DFT results

1. SnSiO4 [P2221]: r²SCAN volume 18 Å³ per atom
2. low-cristobalite gallium phosphate: PBE0 volume 15 Å³ per atom [measured: volume = 13.89 Å³/atom (diffraction)]
3. tetragonal WIr4Al3 [P4/mmm, No. 123]: r2SCAN+SOC volume 14 Å³ per atom
4. tetragonal AlBN2 [P-4m2, No. 115], at 10 GPa: GGA-PBEsol volume 8 Å³ per atom
5. orthorhombic Ti3Mo2WGe2Si [Amm2, No. 38]: TPSS volume 15 Å³ per atom
6. trigonal V2ZrS5Te [P3m1, No. 156]: rVV10 volume 21 Å³ per atom
7. orthorhombic SrLiIn4Pd2 [Immm, No. 71]: LDA volume 21 Å³ per atom
8. monoclinic MgGeO3 (magnesium metagermanate) [P2_1/m, No. 11]: PET-OMat-S+D3(BJ) (machine-learned potential) volume 12 Å³ per atom [measured: MgGeO3 (C2/c): volume = 10.88 Å³/atom (293 K, diffraction)]
9. cubic Mg6PbO8 [Fm-3m, No. 225]: GGA-PBEsol volume 11 Å³ per atom
10. VSb2 [I4/mcm]: r2SCAN+rVV10 volume 20 Å³ per atom [measured: volume = 20.18 Å³/atom (293 K, diffraction)]
11. NaAlS2 [I-42d]: LDA volume 21 Å³ per atom
12. tetragonal HfScCu [I4mm, No. 107]: PET-MAD-S 1.6 (machine-learned potential) volume 19 Å³ per atom
13. cubic Cu2Al [Fm-3m, No. 225]: rSCAN volume 15 Å³ per atom
14. Rb2MnSnS4 [I-42m]: r²SCAN volume 27 Å³ per atom
15. rhombohedral GaAlO2 [R-3m, No. 166]: HSE volume 10 Å³ per atom
16. monoclinic Pd3PtSn4 [Pm, No. 6]: GGA-PBEsol volume 19 Å³ per atom
17. AgTeF6 [Fm-3m], +2.4% biaxial strain in the (111) plane: MS-B86bl volume 21 Å³ per atom
18. monoclinic Pb2CdS2Se [Cm, No. 8], under biaxial strain of +2% in the (001) plane: SevenNet-l3i5 (machine-learned potential) volume 28 Å³ per atom
19. tetragonal SrCd2Si2 [I4/mmm, No. 139]: LDA volume 21 Å³ per atom
20. VCo3Te4 [P-43m]: r²SCAN volume 22 Å³ per atom
21. rhombohedral B5N2As3 [R3m, No. 160], at 3 GPa: r²SCAN volume 10 Å³ per atom
22. SrCuPtGa2 [I-4m2]: optPBE-vdW volume 20 Å³ per atom
23. hexagonal Zr4AlAsN2 [P-6m2, No. 187]: HISS volume 16 Å³ per atom
24. P4SeS [P-1]: LDA volume 19 Å³ per atom
25. Ba2AlVO6 [Fm-3m]: r²SCAN volume 12 Å³ per atom
26. rhombohedral CsNaLiAs [R3m, No. 160]: B3PW91 volume 33 Å³ per atom
27. monoclinic Sr2IrCd [Cm, No. 8]: MACE-MPA-0 (machine-learned potential) volume 36 Å³ per atom
28. tetragonal Sr2TiRuO6 [I4/m, No. 87]: SevenNet-l3i5 (machine-learned potential) volume 12 Å³ per atom
29. trigonal Hf2TiSiC4 [P3m1, No. 156], at 4 GPa: LDA volume 13 Å³ per atom
30. NbCuNi6 [Cmmm], at 4 GPa: GGA-PBEsol volume 11 Å³ per atom
31. tetragonal Mg2SnSiN4 [I-4, No. 82]: GGA-PBEsol volume 12 Å³ per atom
32. chalcopyrite copper gallium diselenide [I-42d, No. 122], under biaxial strain of +0.75% in the (110) plane: PET-OMat-S+D3(BJ) (machine-learned potential) volume 22 Å³ per atom [measured: unstrained CuGaSe2 (I-42d): volume = 21.76 Å³/atom (293 K, diffraction)]